Computed values

Compound  Space group  Theory  Remark  Formation energy [eV/atom]  experimental value
Cr2Ni  Fmmm, orthorhombic  r²SCAN  -  0.24  -
Be4CdTe5  I-4m2, tetragonal  r²SCAN  -  -0.45  -
ScPtGa  P-6m2  DFT-LDA  -  -1.02  -
CaNi2Al  R-3m, rhombohedral  r²SCAN  -  -0.36  -
MgSc2In  Pmmm  HSE  -  -0.32  -
Fe2CoNiPd4P4  I-42m, tetragonal  rSCAN  doubtful: it includes the strain energy of another functional's geometry  -0.52  -
BaSrNi2O6  Fm-3m, cubic  GGA-PBEsol  doubtful  -1.56  -
BeCuF4  P2_1/c, monoclinic  WC  doubtful: it includes the strain energy of another functional's geometry  -2.16  -
Sc4Ge2Br3Cl  Cm, monoclinic  r²SCAN  doubtful: it includes the strain energy of another functional's geometry  -1.65  -
ZnCd4Se5  I-4, tetragonal  DFT-LDA  doubtful: it includes the strain energy of another functional's geometry  -0.54  -
Ruddlesden-Popper Sr2TiO4  I4/mmm  MACE-MPA-0 (machine-learned potential)  -  -3.19  formation enthalpy = -2288 kJ/mol (298 K, Kubaschewski's thermochemical tables)
MgLiTe2  Amm2, orthorhombic  HSE  -  -0.72  -
HfCuSn  F-43m, cubic  optB88-vdW  -  -0.17  -
ZnMg4Se2Te3  I-4m2  MACE-MPA-0 (machine-learned potential)  -  -0.95  -
TiRhZn  P-3m1  GGA-PBEsol  -  -0.59  -
MgHf2Zn  P4mm, tetragonal  r2SCAN+SOC  -  -0.10  -
CsNa2InCl6  R3, rhombohedral  GGA-PBEsol  -  -1.62  -
H2InBr5  P1  rVV10  -  -0.69  -
Ge4Sn  C2/m, monoclinic  r²SCAN  -  0.03  -
Sn3HgS4  Cmmm, orthorhombic  GGA-PBEsol  -  -0.37  -
Hf4AlN2Te  P-6m2, hexagonal  MACE-MPA-0 (machine-learned potential)  -  -1.06  -
YTaAl4  F-43m  GGA-PBEsol  -  -0.31  -
TlGeSbI6  P312, trigonal  vdW-DF2  -  -0.91  -
Sc2InYN4  C2/m, monoclinic  r²SCAN  -  -1.56  -